We ran HSE06 hybrid DFT on trigonal Bi$_3$Ga$_4$S$_4$ (P312, No. 149) and found that its calculated band-gap energy is 0.2 eV. When orthorhombic ordered W$_{0.25}$Mo$_{0.75}$N (Cmc2$_1$, No. 36) is calculated with r2SCAN meta-GGA, the magnetic moment is 0.0 μB per atom. When orthorhombic InO$_4$P (Imma, No. 74) is calculated with r2SCAN meta-GGA, the E$_{form}$ is -2.2 eV/atom. We ran r²SCAN+rVV10 on cubic Ru$_8$Sc$_3$Sn$_2$Ta$_3$ (Pm$\bar{3}$m, No. 221) and found that its bulk elastic modulus is 223 GPa. We ran r2SCAN meta-GGA on orthorhombic Ag$_3$Hg (Amm2, No. 38) and found that its density ρ is 11.89 g cm⁻³, its formation energy with respect to competing phases is 17 meV/atom, its cohesion energy is 2.25 eV/atom and its total DOS at the Fermi energy is 0.27 per eV per atom. Measurements on Ag3Hg (luanheite) find a density of 12.57 g/cm³ (from X-ray cell). When helium in an interstitial position (He$_{\mathrm{i}}$) in trigonal AsN$_3$Zr$_3$ (P$\bar{3}$1m, No. 162) is calculated with r2SCAN meta-GGA, the He–host binding energy for a single guest atom is -0.35 eV, the lattice volume expansion due to a single helium interstitial is 0.9 Å3 and the change in total magnetization of the cell upon insertion of one He atom is 0.00 μ_B. When tetragonal ordered Mg$_{0.25}$Cd$_{0.25}$Zn$_{0.5}$Se (I$\bar{4}$, No. 82) is calculated with HSE06 hybrid DFT, the calculated band-gap energy is 2.4 eV. We ran r²SCAN+rVV10 on a (010) slab of orthorhombic Al$_3$C$_3$Dy (Pbca, No. 61) (remark: 4f levels left out) and found that its ionization potential is 4.0 eV. When triclinic CrMn$_7$O$_{40}$Si$_{16}$ (P1, No. 1) is calculated with r²SCAN+U, the E$_{form}$ is -2.8 eV/atom. We ran r2SCAN meta-GGA on a (001) slab of orthorhombic H$_3$MgNi$_2$ (Cmce, No. 64) (remark: on (001), nearest to Ni) and found that its E$_a$(H$_2$(g) dissociative adsorption, r2SCAN) is 0.12 eV, its energy barrier for H$_2$ dissociation from the molecularly adsorbed state (r²SCAN) is 0.00 eV, its r2SCAN TS energy for H$_2$ dissociation relative to the gas-phase molecule and clean surface is -0.26 eV and its dissociative chemisorption energy of H$_2$ with fragments on neighbouring sites at the r²SCAN level is -0.57 eV. We ran r²SCAN+rVV10 on a (331) slab of zincblende MnTe (remark: may be polar) and found that its surface energy is 0.6 J/m². We ran r²SCAN+rVV10 on Li3In3SiTe4Se4 (Pc) and found that its bulk elastic modulus is 26 GPa. When Rb2GdScO4 (Pnnm) is calculated with an estimate of Ce³⁺'s light (r²SCAN+U ΔSCF and a learned potential's force constants), the predicted Stokes shift ΔS of the Ce³⁺ activator is 0.30 eV and the estimated bandwidth of each component of the Ce³⁺ emission doublet at 300 K is 242 meV. We ran DFT (PBEsol) on a (110) slab of cubic AlPtSn (F$\bar{4}$3m, No. 216) and found that its surface energy is 1.1 J/m². When a (01$\bar{1}$8) slab of rhombohedral Al$_3$BC$_3$ (R3c, No. 161) is calculated with r2SCAN meta-GGA, the surface energy is 2.1 J/m². When monoclinic CuGe$_7$O$_{32}$V$_8$ (Cm, No. 8) is calculated with r2SCAN meta-GGA, the E$_{form}$ is -2.1 eV/atom.